vacancy-ordered double perovskite Rb2PdBr6: calculated and measured properties

Lattice constant a. Measurements give 10.38 Å and 10.25 Å (K2PtCl6 type). Calculations give 10.32 Å with DFT (PBEsol), 10.35 Å with rev-vdW-DF2, 10.47 Å with DFT (r2SCAN) and 10.62 Å with hybrid DFT (HSE06).

Volume. In the lab it is 27.94 Å³/atom (diffraction). Calculations give 33.31 Å³/atom with hybrid DFT (HSE06), 30.51 Å³/atom with DFT (PBEsol), 30.76 Å³/atom with rev-vdW-DF2, 34.13 Å³/atom with DFT (PBE), 30.99 Å³/atom with r2SCAN+D3(BJ)-ATM, 31.93 Å³/atom with DFT (r2SCAN), 31.04 Å³/atom with MACE-MPA-0+D3(BJ) (machine-learned potential), 30.69 Å³/atom with WC, 30.89 Å³/atom with PET-OMat-S+D3(BJ) (machine-learned potential), 33.99 Å³/atom with PET-OMat-S (machine-learned potential), 33 Å³/atom with vdW-DF, 29.89 Å³/atom with CHGNet 0.3.0+D3(BJ) (machine-learned potential), 30.64 Å³/atom with optB86b-vdW and 35.19 Å³/atom with BEEF-vdW.